First-principles data

Crystal; Symmetry; System; Method; Remark; Result; expt.
CaPtSn; P4/nmm, #129; -; DFT-PBEsol; without LO-TO splitting; highest-frequency Γ mode without LO–TO splitting 197 cm^-1; -
cubic BaZrO3; Pm-3m; -2% uniaxial strain along [001]; optB88-vdW; -; V/N 15.0 A^3/atom; unstrained BaZrO3 (Pm-3m): volume 14.73 Å³/atom (diffraction)
TaPd2; C2/m, #12; -; DFT-PBEsol; -; computed bandgap energy 0.00 eV; -
hcp In; P6_3/mmc, #194; starting from the Cmcm structure; DFT-r2SCAN; doubtful; energy relative to the I4/mmm phase 7.15 meV per atom; -
ScInSSe; R3m, #160; -; DFT-r2SCAN; -; computed bandgap energy 0.57 eV; -
Ba2SrNa; Pmmm, #47; -; PET-MAD-S 1.6 (machine-learned potential); doubtful: it relaxed to a cell whose proportions differ from the given one's by over 8%; lowest zone-center optical phonon frequency (negative if imaginary) 31.92 cm^-1; -
Sr2TaNO3; Cmcm, #63; (010) in-plane biaxial strain of -3.6%; DFT-r2SCAN; doubtful; static k value 57.3; -
Ta4AlW5; P4/mmm, #123; (001) in-plane biaxial strain of +1%; DFT-HSE06; -; lowest zone-center optical phonon frequency (negative if imaginary) 43.30 cm^-1; -
TiPtAl2; P4/mmm, #123; constrained to the TiCuAl2 lattice; DFT-PBEsol; -; "density of electronic states g(E) within roughly 0.2 eV on either side of the Fermi level 0.500 states/eV per atom; avg. Fermi velocity vF 4.755 10⁵ m/s"; -
Zn2Cd2STe3; C2; -; Stillinger-Weber (force field); -; lowest zone-center optical phonon frequency (negative if imaginary) 81.93 cm^-1; -
Cu4Ag4Ge; I4/mmm, #139; -; SevenNet-0 (machine-learned potential); -; "C44 24.27 GPa; frequency of the highest optical mode at Γ in the computed cell 177.9 cm^-1; ΔH_mix relative to Cu8Ge (I4/mmm) and Ag8Ge (I4/mmm) 86.81 meV per atom; VRH Poisson's ratio 0.413; longitudinal sound velocity vl (polycrystalline) 3.777 km/s; vt (polycrystal) 1.453 km/s"; -
HfWGeSi3; P4mm, #99; -; DFT-PBEsol; -; computed bandgap energy 0.00 eV; -
La3ZnCdSn2; Imm2, #44; -; DFT-r2SCAN; -; heat of formation -0.70 eV per atom; -
YIn2Te2S2; Cm, #8; -; DFT-HSE06; -; computed bandgap energy 0.00 eV; -
Ba2YTaO6; I4/m, #87; -; GW (G₀W₀@HSE06); -; computed bandgap energy 5.65 eV; Ba2YTaO6 (Fm-3m): band gap 4.6 eV (powder, diffuse reflectance)
PbO2; I4_1/amd, #141; (100) in-plane biaxial strain of +1.5%; DFT-PBEsol; -; "density of electronic states g(E) within roughly 0.2 eV on either side of the Fermi level 0.642 states/eV per atom; ΔE vs. the undeformed cell 4.191 meV per atom; mean in-plane normal stress in the tension-positive convention 2.624 GPa"; -
SnPbGe3Si3; Pm, #6; (001) in-plane biaxial strain of +1.6%; SevenNet-0 (machine-learned potential); -; V/N 26.4 A^3/atom; -
V4NiPd; P2/m, #10; -; DFT (LDA); -; density of electronic states g(E) within roughly 0.4 eV on either side of the Fermi level 1.061 states/eV per atom; -
CsRbNa2S2; P4mm; -; DFT-PBEsol; -; "lowest zone-center optical phonon frequency (negative if imaginary) 58.51 cm^-1; one-third of the trace of the high-frequency dielectric tensor 3.851; static refractive index n(0) averaged over directions 1.962; linear birefringence (e-ray index minus o-ray index) 0.007"; -
Ba2CaSbBr2Cl; P4/mmm, #123; constrained to the Sr2CaSbBr2Cl lattice; rev-vdW-DF2; without LO-TO splitting; highest-frequency Γ mode without LO–TO splitting 191 cm^-1; -
Hf2TiN3; I4/mmm, #139; -; DFT-r2SCAN; -; heat of formation -1.90 eV per atom; -
NbIrCuAl; F-43m, #216; -; PET-OMat-S (machine-learned potential); -; V/N 14.9 A^3/atom; -
NiPtAs2; P-3m1, #164; -; DFT (LDA); -; "density of electronic states g(E) within roughly 0.2 eV on either side of the Fermi level 0.533 states/eV per atom; avg. Fermi velocity vF 6.015 10⁵ m/s"; -
LiInO2; R-3m, #166; -; MACE-MPA-0 (machine-learned potential); -; V/N 11.3 A^3/atom; -